NaUO$_5$B (Pbcm) was studied in hybrid DFT (HSE06), where its calculated direct gap E$_g$^dir equals 3.92 eV, its calculated band-gap energy (incl. SOC) equals 3.76 eV and its calculated smallest direct gap including spin–orbit coupling (SOC) equals 3.76 eV.
hafnium trisulfide (P2$_1$/m) was studied in GW (G0W0 from r²SCAN), where its calculated direct gap E$_g$^dir equals 2.39 eV, its QP weight at the VBM equals 0.77, its CBM quasiparticle weight Z equals 0.79, its calculated band-gap energy (incl. SOC) equals 2.34 eV and its calculated smallest direct gap including spin–orbit coupling (SOC) equals 2.37 eV. When it is measured, the optical gap is 2.8 eV (ZrSe3 type, optical absorption). When HfS3 (monoclinic ZrSe3-type, P21/m) is measured, the smallest direct gap is 2.3 eV (nanostructure, UV-vis-NIR absorption).